First-principles data

Crystal & Symmetry & System & Functional & Volume [A^3/atom] & measured \\
\hline
LaSb$_{3}$Te$_{6}$ & P2$_{1}$/m & - & r2SCAN+rVV10 & 34.6 & - \\
HgIn2Te4 & I-42m & - & r2SCAN+rVV10 & 35.1 & HgIn2Te4 (I-4): volume = 33.81 Å³/atom (diffraction) \\
Zr$_{2}$Rh$_{3}$Pd$_{3}$ & Pmmm & - & r2SCAN meta-GGA & 15.6 & - \\
Ba3Cd9In2 & Immm & - & r2SCAN meta-GGA & 28.3 & - \\
Zr6ZnIn5 & Cmmm & - & r2SCAN meta-GGA & 21.4 & - \\
Ta$_{4}$VGe$_{3}$ & I4/mcm & - & r2SCAN meta-GGA & 15.8 & - \\
K$_{3}$TaTe$_{4}$ & Pnma & - & r2SCAN+rVV10 & 38.6 & - \\
TmAgSn & P63mc & - & r2SCAN+rVV10 & 22.6 & - \\
Fe$_{3}$Ga$_{2}$AlSi$_{3}$ & Cmcm & no spin & r2SCAN meta-GGA & 12.6 & - \\
ZnBe$_{3}$Te$_{4}$ & I$\bar{4}$2m & - & r2SCAN+rVV10 & 23.8 & - \\
nickel antimonide sulfide (NiSbS) & P2$_{1}$3 & - & r2SCAN meta-GGA & 17.4 & volume = 16.95 Å³/atom (diffraction) \\
CsK2Sb2Br9 & P-3m1 & - & r2SCAN+rVV10 & 35.6 & - \\